First-principles data

DFT-PBEsol predicts that W substituting for V in Bi4V2O11 (P-1) (1 in 4) has an energy of substitution of 1.89 eV.

DFT-PBEsol gives rhombohedral Co4NiCu2 (R-3m) a volume of 10.6 A^3/atom.

hybrid DFT (HSE06) predicts that monoclinic ZrTiO4 (P2_1) has a calculated band gap of 4.28 eV. Experiment gives ZrTiO4 (alloy, Pbcn) a band gap of 3.65 eV (diffuse reflectance at room temperature).

DFT (LDA) predicts that trigonal Ga3Al3P4As2 (P3m1) has a calculated widest gap in the density of states around EF of 1.333 eV and a calculated HOMO-LUMO energy gap ΔEHL of 1.333 eV.

DFT-PBEsol gives a (100)-oriented surface of tetragonal FeGe2 (I4/mcm) (11.6-Å-thick slab) an electron work function of 4.76 eV.

hybrid DFT (HSE06) gives Na replacing As (6-fold site) in monoclinic As2Se3 (C2/m) (1-in-12 replacement) a calculated widest gap in the density of states around EF of 1.172 eV and a calculated HOMO-LUMO energy gap ΔEHL of 0.000 eV. Measurements on undoped As2Se3 (amorphous) find an optical gap of 1.73 eV (300 K, bulk glass).

TASK predicts that a sheet of orthorhombic SnTeS4 (Pmn2_1) (4-layer slab) has a calculated lowest direct band-gap energy E_dir of 1.470 eV.

r²SCAN+rVV10 predicts that a (11-20)-oriented surface of hexagonal FrPbCO3F (P-6m2) (10.8-Å-thick slab) (remark: doubtful: the cells may differ in a second way, such as a distortion that only some of them made, so their differences needn't come from the stated change) has an E_surf of 0.30 J/m².

DFT-PBEsol predicts that BaSr2Mn2Si4O14 (C2) has a volume of 12.7 A^3/atom. In the lab, it shows a volume of 12.65 Å³/atom (diffraction).

DFT-PBEsol gives a neutral Cu vacancy in Cu6CrO8 (Fm-3m) (30-atom cell, from the pure elements) an energy of formation of 1.63 eV.

hybrid DFT (HSE06) predicts that marcasite-type RuN2 has a volume of 8.8 A^3/atom.

DFT-PBEsol gives a (110)-oriented surface of monoclinic Pd8AgTe2 (C2/m) (7.8-Å-thick slab) an E_surf of 1.45 J/m².

DFT-PBEsol gives Cu3Au-type TaIr3 a Voigt-Reuss-Hill Poisson ratio ν_VRH of 0.236, a speed of sound (longitudinal, polycrystalline) of 5.573 km/s, a speed of sound (shear waves, polycrystal) of 3.276 km/s and a Debye temperature from elastic constants of 441.6 K.

hybrid DFT (HSE06) gives trigonal SnGe2Te3 (P3m1) a calculated widest gap in the density of states around EF of 0.641 eV and a calculated HOMO-LUMO energy gap ΔEHL of 0.641 eV.

SOGGA gives a (100)-oriented surface of tetragonal Mg2ScZn (I4/mmm) (9.0-Å-thick slab) (remark: doubtful: it includes the strain energy of another functional's geometry) an E_surf of 1.21 J/m².

PET-OMAD-S (machine-learned potential) predicts that orthorhombic Al5AsTe4 (Immm) has a Debye temperature from elastic constants of 288.5 K.

DFT (r2SCAN) gives the neutral Ir vacancy in trigonal NaIrS2 (P-3m1) (36-site supercell) an avg. 1NN radial relaxation around the defect (+ outward, − inward) of 0.219 angstrom and a largest atomic shift in the host crystal of 0.271 angstrom.

DFT-PBEsol gives a (10-10)-oriented surface of hexagonal Fe6Ge2P (P-62m) (5.5-Å-thick slab) an electron work function of 4.70 eV.

TASK gives a (10-10) film of Cs2CaCdI6 (slab thickness of about 7 Å) a calculated lowest direct band-gap energy E_dir of 3.907 eV.

DFT (r2SCAN) gives monoclinic Al5GaN2As4 (Cm) a volume of 18.3 A^3/atom.

DFT (LDA) gives the neutral Bi vacancy in orthorhombic YGeBi (Cmcm) (30-site supercell, all Δμ = 0 relative to the elemental phases) (remark: doubtful: it includes the strain energy of another functional's geometry) an energy of formation of -0.08 eV.

rVV10 gives monoclinic Hf3S2SeTe3 (Cm) a formation energy of -1.14 eV atom⁻¹.

DFT-PBEsol gives Fe substituting for Ir in Mn4IrCoSi2 (P-4m2) (1 in 4) a density of electronic states g(E) within roughly 0.4 eV on either side of the Fermi level of 0.651 states/eV per atom, a spin polarisation near the Fermi level of 70.27 %, a net spin magnetisation per cell of 22.99 Bohr magnetons and a largest atomic spin magnetic moment of 2.570 Bohr magnetons.

r²SCAN+D3(BJ) predicts that monoclinic Mo2Re2S5TeSe2 (Pm) has a volume of 19.3 A^3/atom.

DFT (r2SCAN) gives triclinic CuTa2O6 (P-1) (remark: not the ground state) an a-axis lattice constant of 3.851 angstrom, a b-axis length of 5.157 angstrom and a c-axis length of 6.447 angstrom.

vdW-DF-cx predicts that rhombohedral Ta3Mo4 (R-3m) has a calculated band gap of 0.00 eV.

DFT (r2SCAN) gives a neutral Cu-on-Mg antisite in Mg2ScCu9 (C2/m) (36-atom cell) an avg. 1NN radial relaxation around the defect (+ outward, − inward) of -0.034 angstrom and a largest atomic shift in the host crystal of 0.214 angstrom.

DFT (r2SCAN) predicts that a (110) film of MoCr (~10 Å thick, outermost Cr replaced by W) has a calculated band gap of 0.00 eV.

SevenNet-0+D3(BJ) (machine-learned potential) predicts that chalcopyrite CuGaSe2 has a formation energy of -0.45 eV atom⁻¹. Experimentally, CuGaSe2 (I-42d) has a formation enthalpy of -316.6 kJ/mol.

hybrid DFT (HSE06) gives a (101)-oriented surface of tetragonal Tl2MnCl2Br4 (I4/mmm) (5.7-Å-thick slab) an E_vac − E_VBM of 7.33 eV.

DFT (r2SCAN) predicts that orthorhombic TaVSi (Pnma) has a density of electronic states g(E) within roughly 0.4 eV on either side of the Fermi level of 0.397 states/eV per atom.

hybrid DFT (HSE06) gives orthorhombic In3AlP2Sb2 (Cmm2) a calculated widest gap in the density of states around EF of 0.715 eV and a calculated HOMO-LUMO energy gap ΔEHL of 0.715 eV.